First-principles data

Formula & Space group & Functional & Result & measured \\
\hline
Ba2(C3O3N3)(OCN) & P-1 & r2SCAN & highest phonon frequency 2271 cm-1; highest longitudinal phonon frequency at gamma 2267 cm-1; mean phonon frequency 613 cm-1; Debye temperature of the mean phonon frequency 1177 K; widest phonon gap 660 cm-1; zero point energy 114.1 meV/atom & - \\
chalcopyrite BeSiP$_2$ & - & r2SCAN & highest phonon frequency 617 cm-1; highest longitudinal phonon frequency at gamma 617 cm-1; mean phonon frequency 382 cm-1; Debye temperature of the mean phonon frequency 733 K; widest phonon gap 56 cm-1; zero point energy 71.0 meV/atom & - \\
Ag2Cr2TiS6 & P-31m & r2SCAN & highest phonon frequency 374 cm-1; highest longitudinal phonon frequency at gamma 364 cm-1; mean phonon frequency 202 cm-1; Debye temperature of the mean phonon frequency 387 K; widest phonon gap 25 cm-1; zero point energy 37.5 meV/atom & - \\
YMgCrS$_4$ & No. 74 & r2SCAN & highest phonon frequency 393 cm-1; highest longitudinal phonon frequency at gamma 388 cm-1; mean phonon frequency 226 cm-1; Debye temperature of the mean phonon frequency 433 K; widest phonon gap 0 cm-1; zero point energy 42.0 meV/atom & - \\
Ba$_2$OS & No. 31 & r²SCAN+rVV10 & highest phonon frequency 356 cm-1; highest longitudinal phonon frequency at gamma 356 cm-1; mean phonon frequency 153 cm-1; Debye temperature of the mean phonon frequency 293 K; widest phonon gap 11 cm-1; zero point energy 28.4 meV/atom & - \\
Sr3Cu2O5 & Immm & r2SCAN & highest phonon frequency 566 cm-1; highest longitudinal phonon frequency at gamma 566 cm-1; mean phonon frequency 265 cm-1; Debye temperature of the mean phonon frequency 509 K; widest phonon gap 0 cm-1; zero point energy 49.4 meV/atom & - \\
Sr$_2$CaP$_2$ & No. 36 & r²SCAN+rVV10 & highest phonon frequency 346 cm-1; highest longitudinal phonon frequency at gamma 346 cm-1; mean phonon frequency 164 cm-1; Debye temperature of the mean phonon frequency 314 K; widest phonon gap 12 cm-1; zero point energy 30.4 meV/atom & - \\
SrBiVO$_5$ & No. 2 & r2SCAN & highest phonon frequency 917 cm-1; highest longitudinal phonon frequency at gamma 917 cm-1; mean phonon frequency 335 cm-1; Debye temperature of the mean phonon frequency 643 K; widest phonon gap 158 cm-1; zero point energy 62.3 meV/atom & - \\
CsK2Yb(PO4)2 & P-3m1 & r2SCAN & highest phonon frequency 1162 cm-1; highest longitudinal phonon frequency at gamma 1162 cm-1; mean phonon frequency 391 cm-1; Debye temperature of the mean phonon frequency 750 K; widest phonon gap 376 cm-1; zero point energy 72.7 meV/atom & - \\
SrCa$_4$S$_5$ & No. 12 & r2SCAN & highest phonon frequency 339 cm-1; highest longitudinal phonon frequency at gamma 339 cm-1; mean phonon frequency 192 cm-1; Debye temperature of the mean phonon frequency 368 K; widest phonon gap 0 cm-1; zero point energy 35.7 meV/atom & - \\
PbNi(SeO$_3$)$_2$ & No. 36 & r²SCAN+U & highest phonon frequency 820 cm-1; highest longitudinal phonon frequency at gamma 820 cm-1; mean phonon frequency 327 cm-1; Debye temperature of the mean phonon frequency 628 K; widest phonon gap 87 cm-1; zero point energy 60.9 meV/atom & - \\
phoenicochroite (Pb$_2$CrO$_5$) & - & r2SCAN & highest phonon frequency 956 cm-1; highest longitudinal phonon frequency at gamma 956 cm-1; mean phonon frequency 317 cm-1; Debye temperature of the mean phonon frequency 609 K; widest phonon gap 373 cm-1; zero point energy 59.0 meV/atom & - \\
YAuSnS$_3$ & No. 62 & r2SCAN & highest phonon frequency 365 cm-1; mean phonon frequency 168 cm-1; Debye temperature of the mean phonon frequency 323 K; widest phonon gap 39 cm-1; zero point energy 31.3 meV/atom; isochoric specific heat at 298 K 0.278 J/(g K) & - \\
cubic ZrW$_2$O$_8$ & No. 198 & r2SCAN & highest phonon frequency 1040 cm-1; mean phonon frequency 379 cm-1; Debye temperature of the mean phonon frequency 727 K; widest phonon gap 327 cm-1; zero point energy 70.5 meV/atom; isochoric specific heat at 298 K 0.348 J/(g K) & Debye temperature = 311 K (calorimetric, low-temperature heat capacity) \\
delta-AlO(OH) & No. 31 & r2SCAN & highest phonon frequency 2934 cm-1; highest longitudinal phonon frequency at gamma 2934 cm-1; mean phonon frequency 792 cm-1; Debye temperature of the mean phonon frequency 1520 K; widest phonon gap 1235 cm-1; zero point energy 147.3 meV/atom & - \\
Mg$_2$GaCr$_3$S$_8$ & No. 166 & r2SCAN & highest phonon frequency 419 cm-1; highest longitudinal phonon frequency at gamma 406 cm-1; mean phonon frequency 249 cm-1; Debye temperature of the mean phonon frequency 478 K; widest phonon gap 14 cm-1; zero point energy 46.3 meV/atom & - \\